First-principles data

- sodium antimonide NaSb (P4/mmm), on the lattice of NaBi: LDA+SOC near-Fermi-level density of states (DOS, window half-width ≈ 0.2 eV) 0.377 states/eV per atom, ⟨v$_F$⟩ 9.490 10⁵ m/s
- alpha-quartz SiO2 (P3221), +0.5% biaxial strain in the (0001) plane: LDA computed E$_g$ (direct) 6.023 eV; vs observed: unstrained SiO2 (P42/mnm): optical gap = 8.75 eV (single crystal, 290 K, optical absorption threshold)
- HfWMo2N4 (P2/m), +1% (100) biaxial strain: SevenNet-l3i5 (machine-learned potential) mean atomic volume 11 A^3/atom
- AlSc2Ga3N6 (P3m1), +2% uniaxial strain along [0001]: PBEsol m$_e$* 0.40 m₀